DFT results

r²SCAN run on KH3O2 in P21/c, monoclinic, neutral hydrogen vacancy (site 1 of 3), periodic cell with 24 atoms finished: net spin magnetisation per cell = 1 μ_B, highest spin moment of any atom = 0.283 μ_B
r²SCAN+rVV10+SOC run on Ag2CuIn4 in C2/m, monoclinic, (001) facet, 5.4 Å thick finished: work function = 4.28 eV
r²SCAN run on ZrIrSi in Pnma, orthorhombic, (100) facet, 6.5 Å thick finished: nearest-neighbor distance averaged over all atoms = 2.477 angstrom, geometric slab thickness excluding atomic radii = 6.194 angstrom, closest atom–atom distance = 2.298 angstrom
r²SCAN run on ZrTiFe2 in P4/mmm, tetragonal, niobium-on-titanium substitution, 1 of 8 replaced finished: unit-cell edge length a = 3.050 angstrom, c lattice constant = 6.138 angstrom, mean distance between the dopant and its 8 nearest neighbours = 2.593 angstrom, lattice volume change on a per-atom basis = 0.514 %
HSE12s+SOC run on Sr2AuBi, (110) film, about 8 Å thick, with As for the outermost Bi finished: computed minimum vertical band gap = 0.458 eV
HSE run on CdZnSSe in Pm, monoclinic, (010) facet, 18.1 Å thick finished: computed minimum vertical band gap = 2.462 eV; vs measured: Cd0.5Zn0.5S0.5Se0.5 (wurtzite, P63mc): band gap 2.45 eV (film, 300 K, optical transmission)
GGA-PBEsol run on MgIrCoAl in F-43m finished: DOS within ~0.2 eV of EF = 0.612 states/eV per atom, average vF = 4.459 10⁵ m/s, Voigt–Reuss–Hill shear modulus = 96.07 GPa, VRH Young's modulus = 243.5 GPa, elastic stiffness coefficient c11 = 273.0 GPa, elastic stiffness coefficient c12 = 125.0 GPa
PET-OMat-S (machine-learned potential) run on MgCd3Zn2S6 in Cm, monoclinic finished: bulk modulus K = 57 GPa
r²SCAN run on Pt4Sn in I4/m, tetragonal finished: cell volume per atom = 16.2 Å³ per atom
GGA-PBEsol run on Ca2CuGa3Al4 in P-4m2, tetragonal finished: DOS within ~0.4 eV of EF = 0.275 states/eV per atom
HSE run on In4AlN2As3 in R3m, rhombohedral, (11-20) facet, 7.8 Å thick finished: computed electronic band gap = 1.02 eV
GGA-PBEsol run on Ca3STe2 in P-3m1, neutral Li interstitial, 24-atom cell, from the pure elements finished: defect formation enthalpy ΔHf = 0.48 eV
LDA run on CdHg6SeTe6 in Imm2, orthorhombic, gallium-on-mercury substitution (site 1 of 3), 1 of 12 replaced (remark: doubtful: it includes the strain energy of another functional's geometry) finished: energy of substitution = 0.25 eV
r²SCAN-L run on Cr8B3C in P422, tetragonal finished: DOS within ~0.4 eV of EF = 0.840 states/eV per atom, enthalpy of mixing ΔH_mix from the I4/mcm end members Cr2B and Cr2C = -2.087 meV/atom
LDA run on Ba5Sn2Bi in I4/mcm, tetragonal finished: DOS within ~0.4 eV of EF = 0.461 states/eV per atom
r²SCAN run on HfV2O7 in Pa-3, Ir substituting for V, 1 in 8 finished: computed gap between the highest occupied and lowest unoccupied levels = 0.801 eV
SevenNet-l3i5 (machine-learned potential) run on Pt4Au5 in I4/mmm, tetragonal, (110) facet, 6.0 Å thick finished: surface energy = 1.60 J/m2
LDA run on Ag2Ti2HfS6 in P-31m, neutral S-on-Ag antisite, 33-atom cell, from the pure elements (remark: doubtful: it includes the strain energy of another functional's geometry) finished: defect formation enthalpy ΔHf = 0.44 eV
r²SCAN run on USi in Pnma, orthorhombic, (010) facet, 7.0 Å thick (remark: doubtful: it includes the strain energy of another functional's geometry) finished: surface energy = 1.13 J/m2
GGA-PBEsol run on CsAu2F7 in C2/c, (001) surface, 12.6 Å film finished: computed electronic band gap = 1.92 eV
PBEsol+DMFT run on FeCoNi4S8 in I-4m2, tetragonal, neutral sulfur vacancy (next to 1 Fe and 3 Ni), periodic cell with 28 atoms (remark: doubtful: the result may owe much to the strain of another method's geometry) finished: largest screened d-shell local moment in the paramagnetic phase = 2.500 μ_B, largest instantaneous d-shell moment m_inst = 2.761 μ_B
HSE run on Pd8InAl2 in C2/m, monoclinic (remark: doubtful: it includes the strain energy of another functional's geometry) finished: ΔEf = -0.78 eV per atom
HISS run on Ti4Ni2O in Fd-3m finished: highest spin moment of any atom = 0.560 μ_B
LDA run on B1 PbTe finished: bulk modulus K = 50 GPa; vs measured: bulk modulus 45.6 GPa (rock salt, 0 K, ultrasonic wave velocity in single crystal)